Calculated properties

Crystal, Symmetry, Case, Functional, Remark, Result
CuGeAsTe, "R3m, #160", (0001) facet, RPBE, "on the As side of (0001), C nearest to Ge, O to As", DFT-RPBE CO2 dissociation barrier starting from the gas-phase molecule 2.513 eV; DFT-RPBE transition state energy for dissociative chemisorption of CO2 2.51 eV
Cu4ZnP10, R3m, -, r²SCAN, -, mean atomic volume 19 Å³/atom
TmTe5, "Cmcm, #63", -, r²SCAN+rVV10, -, bulk modulus B 22 GPa
Sc5Ge2Te2, "Cmce, #64", -, GGA-PBEsol, -, magnetization M 0.0 μB per atom
CaHg2Te3, "Cc, #9", -, G₀W₀@r²SCAN (with r²SCAN's spin-orbit coupling added), -, theoretical spin-orbit-corrected G0W0 minimum direct gap 0.84 eV; theoretical difference between the direct and fundamental band gaps (G0W0+SOC) 0.04 eV
CaFeO2, "P-421m, #113", -, r²SCAN, -, shear modulus G 44 GPa; Young's modulus (Y) 115 GPa
CaSn2I6, R-3m, -, rev-vdW-DF2, -, mean atomic volume 41 Å³/atom
M'-type lutetium tantalate, -, strontium substitutional on lutetium, "the study of a defect (r²SCAN, against HSE06's band edges, with one trapped carrier's self-interaction removed)", -, ΔH_f of the defect at E_F = E_VBM + E_g/2 in its most favorable growth limit 0.49 eV
Nb3In, Pm-3n, (211) surface, RPBE, -, E_ad of H using RPBE -0.93 eV; E_ad of S using RPBE -3.21 eV; DFT-RPBE ΔΔE_ads(H − S) 2.28 eV
TaW2, "Fmmm, #69", (001) facet, r²SCAN, -, surface energy γ 3.2 J m-2
LaNi2ZnAl4, "Immm, #71", bromine interstitial, r²SCAN, -, E_b of one added Br atom -1.84 eV; ΔV on adding one Br atom 34.3 Å^3; change in the cell's net magnetic moment due to a single bromine interstitial 0.00 μB
MgBeSn2P4, "I-4, #82", -, HSE, -, theoretical direct band gap 1.94 eV
PbSBr, "C2/m, #12", -, r²SCAN+rVV10, -, shear modulus G 10 GPa; Young's modulus (Y) 27 GPa
Sr2CrMoO6, "Fm-3m, #225", -, r²SCAN, -, crystal density 5.83 g/cm³; energy above the convex hull of competing phases -13 meV per atom; atomization energy per atom 5.75 eV atom⁻¹; electronic density of states at the Fermi level N(E_F) 0.21 per eV per atom
Mg2Ge3O8, "R-3m, #166", -, r²SCAN, -, formation energy from the elements -2.1 eV atom⁻¹
B2 MnNi, -, (110) facet, r²SCAN, "on (110), next to Mn and Ni", DFT-r2SCAN energy of side-by-side CH4 dissociation products -0.35 eV
arsenopyrite-type RuSbTe, "P21/c, #14", -, "a learned potential, on slabs that it relaxed and DFT didn't", -, "Wulff-averaged surface energy from slabs optimized by a machine learning interatomic potential without DFT relaxation 1.43 J m-2; percentage area of the dominant form in the equilibrium habit, from slabs optimised with a machine-learned interatomic potential and not DFT 20 %; flatness of the Wulff polyhedron based on surface slabs relaxed only with a machine-learned force field 1.05; Wulff shape elongation (MLIP-relaxed slabs, no DFT relaxation) 1.01; Wulff shape sphericity (MLIP-relaxed slabs, no DFT relaxation) 0.94"
Co2Pd3, R-3m, -, r²SCAN, -, bulk modulus B 175 GPa
samarium stannate, "P21/c, #14", -, HSE, 4f levels left out, theoretical direct band gap 3.90 eV
UCl4F, "I4/m, #87", (110) facet, r²SCAN+rVV10, -, VBM depth below vacuum 7.5 eV
Nb2CP, "P63/mmc, #194", -, GGA-PBEsol, -, bulk modulus B 243 GPa
sigma-phase Nb2Al, -, -, r²SCAN+rVV10, -, Wulff shape elongation 1.01; flatness of the equilibrium crystal habit 1; Wulff area ratio A_{hkl}/A_total for the dominant form 23 %; mean surface energy of the equilibrium morphology 2.63 J m-2; 5 nm particle formation energy 0.000 eV atom⁻¹; ECS sphericity 0.97
Co8Pd, "I4/mmm, #139", dilute-limit P incorporation, r²SCAN, -, dilute heat of solution of P -0.37 eV; P dissolution enthalpy under solute-saturated conditions 1.73 eV; P impurity relaxation volume Ω_rel -5.8 Å^3
Li4CoH5, "I4/m, #87", -, r²SCAN, -, mean atomic volume 7 Å³/atom
Na3La9O3(BO3)8, "P-62m, #189", -, a fit to the RPA's screening (on r²SCAN's bands), -, inverse screening radius 1.39 Å⁻¹
Ca2PbSi3O9, "P-1, #2", -, r²SCAN, -, magnetization M 0.0 μB per atom
Pd9GaSn2, "I4mm, #107", -, r²SCAN, -, shear modulus G 49 GPa; Young's modulus (Y) 133 GPa
wurtzite GaN, P63mc, interstitial Cu, "the study of a defect (r²SCAN, against HSE06's band edges)", -, "ΔH_f of the defect at E_F = E_VBM + E_g/2 in its most favorable growth limit 4.14 eV; copper interstitial defect formation energy relative to the pure element, with the Fermi level at midgap 4.09 eV"
Ba2SiSe2S2, "P21/m, #11", -, an estimate of Ce³⁺'s light (r²SCAN+U ΔSCF and a learned potential's force constants), -, "estimated Stokes shift of the Ce³⁺ emission 0.09 eV; est. emission FWHM per band (Ce³⁺ doublet, 300 K) 118 meV"
Y5Ta2O12, C2/m, -, r²SCAN, -, shear modulus G 74 GPa; Young's modulus (Y) 192 GPa
In3GaO6, "Ia-3, #206", silver interstitial, "the study of a defect (r²SCAN, against HSE06's band edges)", -, ΔH_f of the defect at E_F = E_VBM + E_g/2 in its most favorable growth limit 2.15 eV; interstitial E_f at E_F = E_g/2 (elemental chemical potential) 2.15 eV
Al2BiP, "I-42d, #122", silicon substitutional on phosphorus, "r²SCAN+rVV10, against HSE06's band edges", -, acceptor energy level E_A measured from the top of the valence band 0.36 eV; energy separation between the deepest defect level and the nearest band edge 0.36 eV